DFT results

MgZnO2 (space group P-4m2), at 4.5 GPa by r2SCAN meta-GGA → dilatation ΔV/V -2.980 %
ordered K0.2Na0.8Cl (space group R-3m) by DFT (PBEsol) → formation energy -1.87 eV atom⁻¹
Sr2ThCu2S5 (space group C2/m) by rev-vdW-DF2 → computed band gap Eg 0.83 eV
Mg2PtZn (space group P63/mmc) by SevenNet-0 (machine-learned potential) → Voigt–Reuss–Hill shear modulus 26.51 GPa, isotropic Young's modulus in the Voigt–Reuss–Hill (VRH) scheme 72.30 GPa, C11 138.8 GPa, C12 97.53 GPa, C13 49.99 GPa, C33 132.6 GPa
chalcopyrite CuBSe2 (space group I-42d) by r2SCAN meta-GGA → a-axis lattice constant 5.286 Å, lattice parameter c 9.674 Å, crystal density 5.707 g/cm3, ⟨dNN⟩ 2.162 Å
ordered Al0.75Ga1.25SiO5 (space group P1) by SevenNet-0 (machine-learned potential) → Voigt–Reuss–Hill shear modulus 58.22 GPa, isotropic Young's modulus in the Voigt–Reuss–Hill (VRH) scheme 144.3 GPa, highest zone-center phonon frequency of the computed cell 1016 cm⁻¹, ΔE_mix vs. Pnnm Al2SiO5 and Pnnm Ga2SiO5 1.823 meV atom⁻¹, ν_VRH 0.240, aggregate compressional wave velocity VP 6.686 km s⁻¹
Be2Zn3SSe4 (space group R3m), at 6 GPa by r2SCAN meta-GGA → lowest optical-branch frequency at the BZ center (negative for an imaginary mode) 39.85 cm⁻¹, average electronic part of the relative permittivity 5.893, polarization-averaged long-wavelength refractive index 2.428, Δn (ne − no) 0.023
NaAlS2 (space group R-3m) by DFT (PBEsol) (remark: doubtful) → average electronic part of the relative permittivity 5.697, polarization-averaged long-wavelength refractive index 2.387
full-Heusler Co2MnGa, +4.5% uniaxial strain along [111] by HSE06 hybrid DFT (remark: doubtful; without LO-TO splitting) → maximum zone-center phonon frequency (no LO-TO splitting) 252 cm⁻¹ [observed: Co2MnGa (Fm-3m): highest zone-centre phonon 260 cm⁻¹ (film, room-temperature infrared reflectance and transmittance)]
TaNb2MoP4 (space group P3m1) by mBEEF → electronic DOS in a window of about ±0.2 eV centered on the Fermi energy 0.319 states/eV per atom
pyrite-type zinc dioxide by DFT (PBEsol) (remark: without LO-TO splitting) → maximum zone-center phonon frequency (no LO-TO splitting) 869 cm⁻¹
RuGa2 (space group Fddd) by r2SCAN meta-GGA → a-axis lattice constant 4.726 Å, unit-cell parameter b 8.186 Å, lattice parameter c 8.682 Å, crystal density 9.512 g/cm3, ⟨dNN⟩ 2.558 Å, d_min(Ru–first shell) 2.558 Å [observed: a = 8.19, c = 8.712 Å (orthorhombic TiSi2 type, ceramic, powder XRD, on the paper's own axes)]
Li3MoO3F3 (space group R3), +1% biaxial strain in the (0001) plane by r²SCAN+SOC → computed minimum direct band gap 4.563 eV
η-Ti3N2 by SevenNet-0 (machine-learned potential) → average volume per atom 11.2 Å3/atom
MnCo4Ga3 (space group R-3m), -3.6% biaxial strain in the (0001) plane, other dimensions held by r2SCAN meta-GGA (remark: without LO-TO splitting) → maximum zone-center phonon frequency (no LO-TO splitting) 325 cm⁻¹
Zn3CdSSeTe2 (space group Cm) by revPBE0 → transverse wave speed cT in a polycrystalline solid 2.118 km s⁻¹, Debye temperature from elastic wave velocities 234.9 K